## Zn$_{3}$AsSb (#221)
AM05 results
formation enthalpy: 0.44 eV atom⁻¹

## Fe4RhCo3 (P4/mmm)
r²SCAN results
formation enthalpy: -0.21 eV atom⁻¹

## lead titanate (PbTiO$_{3}$) (#160), under uniaxial strain of -1% in the [0001] direction
MACE-MPA-0 (machine-learned potential) results
strain energy E$_{s}$: 0.667 meV per atom
uniaxial normal stress (compression negative): -1.638 GPa

## SnGeSi14 (P-42m)
PBEsol results
formation enthalpy: 0.04 eV atom⁻¹

## cobalt (Co) (#225), external pressure of 20 GPa
r²SCAN results
D(E) averaged from about 0.2 eV below to about 0.2 eV above E$_{F}$: 0.712 states/eV per atom
average band velocity magnitude at E$_{F}$: 5.135 10⁵ m/s
spin polarization P close to the Fermi level: -66.86 %
max. atomic spin moment m$_{s}$: 1.819 μB
expt.: Co (cubic close-packed (fcc), nanocrystalline, Fm-3m): ordered moment = 1.8 μB (film, 21.6 nm, for Co, 300 K, SQUID magnetometry)

## sinoite (disilicon dinitride oxide), under uniaxial strain of +1% in the [010] direction
PBE results
frequency of the lowest Γ-point optical mode (negative values denote imaginary frequencies): 171.3 cm-1
mean electronic dielectric constant ε$_{∞}$: 3.360
direction-averaged n(0): 1.833
expt.: unstrained Si2N2O (sinoite, Cmc21): refractive index = 1.855 (at 589 nm, middle principal value)

## Ru$_{2}$PS$_{2}$Br (#4), biaxially strained by +0.75% in the (001) plane
r²SCAN+SOC results
remark: doubtful: the average over energy may be far from the value at the Fermi level itself, and can even change the other way
D(E) averaged from about 0.4 eV below to about 0.4 eV above E$_{F}$: 0.172 states/eV per atom

## NbBiPb$_{2}$O$_{6}$ (#38), biaxially strained by -2% in the (010) plane
r²SCAN results
volume per atom: 16.6 Å3/atom

## PbHfBa$_{2}$O$_{6}$ (#87)
PBEsol results
elastic stiffness coefficient c$_{33}$: 266.8 GPa
elastic stiffness coefficient c$_{44}$: 20.77 GPa
Poisson's ratio (Hill): 0.352
polycrystalline longitudinal sound velocity: 4.930 km s⁻¹
polycrystalline transverse sound velocity: 2.353 km s⁻¹
Debye temperature derived from elastic moduli: 320.7 K

## CuAu-ordered GaAlN2 (P-4m2), +4.5% shear strain between [110] and [001]
PBEsol results
average nearest-neighbor distance ⟨d$_{NN}$⟩: 1.897 angstrom
shortest N nearest-neighbour distance: 1.885 angstrom
largest N–ligand distance in the first coordination shell: 1.960 angstrom

## VCdO$_{3}$ (#65)
r²SCAN results
net spin moment: 0.20 μB/atom
expt.: VCdO3 (Pnma): net moment = 0.2 μB/atom (roughly, at 2 K, by SQUID magnetometry, on a polycrystal)

## InPdLi$_{2}$ (#216), under uniaxial strain of -2% in the [111] direction
PET-OMat-S (machine-learned potential) results
volume per atom: 16.3 Å3/atom

## cadmium chloride (CdCl$_{2}$), nanosheet, uniaxial strain ε$_{yy}$ = +2%, y in-plane and ⊥ shortest lattice vector
LDA results
strain energy E$_{s}$: 1.428 meV per atom
in-plane uniaxial stress (+ tensile, − compressive): 0.550 N/m

## HgCdO$_{2}$ (#156)
PBEsol results
density: 8.486 g/cc
average nearest-neighbor distance ⟨d$_{NN}$⟩: 2.211 angstrom
a: 3.633 angstrom
cell length c: 11.81 angstrom
average distance from the O site to its 4 nearest neighbors: 2.222 angstrom

## InGaAl2N4 (P3m1)
SevenNet-0 (machine-learned potential) results
volume per atom: 12.2 Å3/atom

## CSi$_{5}$ (#164)
SCAN results
computed bandgap: 0.00 eV

## NiPdCo$_{5}$ (#8)
MACE-MPA-0 (machine-learned potential) results
remark: without LO-TO splitting
ω$_{max}$(Γ): 238 cm-1

## Ga$_{2}$AlN$_{3}$ (#156)
r²SCAN results
computed bandgap: 2.78 eV
expt.: Ga2AlN3 (alloy, P63mc): band gap = 4.09 eV (film, photoluminescence peak)

## Pt2NiAg2Cu7 (Pmm2), +1% biaxial strain in the (001) plane
SevenNet-l3i5 (machine-learned potential) results
strain energy E$_{s}$: 1.168 meV per atom
mean in-plane stress σ$_{∥}$ (positive = tensile): 1.349 GPa

## CoPd3 (P63/mmc)
r²SCAN results
computed bandgap: 0.00 eV

## YKS$_{2}$ (#166)
HSEsol results
computed E$_{g}$ (direct): 4.044 eV

## pyrochlore Nb$_{2}$Pb$_{2}$O$_{7}$, -2.4% biaxial (001) strain at constant perpendicular cell length
LDA results
hole effective mass (harmonic mean over directions): 1.500 mₑ

## LiPt4Au2Cd (Pmmm)
PET-MAD-S 1.6 (machine-learned potential) results
formation enthalpy: -0.19 eV atom⁻¹

## Zn6GaAl3O12 (Cm), -1% biaxial strain in the (001) plane
r²SCAN results
hole effective mass (harmonic mean over directions): 1.326 mₑ
strain energy E$_{s}$: 1.598 meV per atom
mean in-plane stress σ$_{∥}$ (positive = tensile): -2.289 GPa